First-principles data

Within r²SCAN, hexagonal yttrium orthoferrite in #194 (spin polarization neglected) is found to have a density of states within about 0.2 eV of the Fermi energy of 1.211 states/eV per atom and a ΔE relative to the FM-initialized calculation of 2230 meV per Fe atom.
Fe5Ni in C2/m (-1.2% uniaxial strain along [010]) was studied in PET-OMat-S (machine-learned potential), where its strain energy E_s equals 0.445 meV/atom and its uniaxial normal stress (compression negative) equals -1.047 GPa.
Within LDA, spinel cadmium aluminate in #227 (-1.6% strain applied along the [001] axis) (remark: doubtful) is found to have a direction-averaged hole mass m_h (harmonic mean) of 0.725 mₑ.
Within PBE, In6NSb5 in #115 is found to have a D_calc of 5.641 g/cm^3, a mean distance to the closest neighbouring atom of 2.726 Å, a cell length a of 4.507 Å, a cell length c of 19.01 Å and an average N-site bond length (4 nearest neighbors) of 2.415 Å.
Within SevenNet-0 (machine-learned potential), ZrGe2Si3N8 in C2 is found to have a V/N of 11.3 Å3/atom.
Within PBE, Sn2Si5C2Ge5 in #160 (+1% strain applied along the [0001] axis) is found to have a V/N of 20.5 Å3/atom.
Within PBEsol, Cs2Ag8Te3Se3 in #25 is found to have a ΔH_f of -0.29 eV atom⁻¹.
Pb2HfTiO6 in #123 was studied in PBEsol, where its direction-averaged hole mass m_h (harmonic mean) equals 0.425 mₑ.
Within rev-vdW-DF2, WMo3S8 in #44 is found to have a ΔH_f of -1.02 eV atom⁻¹.
4H-germanium carbide was studied in MACE-MPA-0 (machine-learned potential), where its V/N equals 12.4 Å3/atom.
Within MACE-MPA-0 (machine-learned potential), SrNbSbS6 in #149 (+1.5% strain applied along the [0001] axis) is found to have a strain energy E_s of 0.515 meV/atom and a uniaxial normal stress (compression negative) of 0.425 GPa.
Within PBEsol, WZ aluminum arsenide is found to have a shear modulus (VRH average) of 38.00 GPa, a VRH-averaged elastic modulus E of 97.02 GPa, an elastic constant C11 of 128.4 GPa, an elastic constant C12 of 50.69 GPa and an elastic constant C13 of 36.53 GPa. As measured, AlAs (F-43m) has a shear modulus of 44 GPa and a Young's modulus of 116 GPa.
A sheet of As2S3 (+2% uniaxial strain in its plane, at right angles to a shortest lattice vector) was studied in PBEsol+D3, where its ionization energy equals 5.56 eV.
w-boron nitride in #186 was studied in MS2, where its computed direct band gap equals 9.052 eV. Experimentally, BN (hexagonal (h-BN), P63/mmc) has a smallest direct gap of 6.4 eV (film, 300 K, photocurrent spectroscopy).
Within r2SCAN+D3(BJ), BeIBr in #46 is found to have a cell length a of 5.758 Å, a cell length b of 5.949 Å, a cell length c of 10.87 Å, a D_calc of 3.849 g/cm^3, a mean distance to the closest neighbouring atom of 2.266 Å and a smallest first-neighbour distance of iodine of 2.415 Å.
CoNi2Cu3Sn2 in #6 was studied in PBEsol, where its V/N equals 13.0 Å3/atom.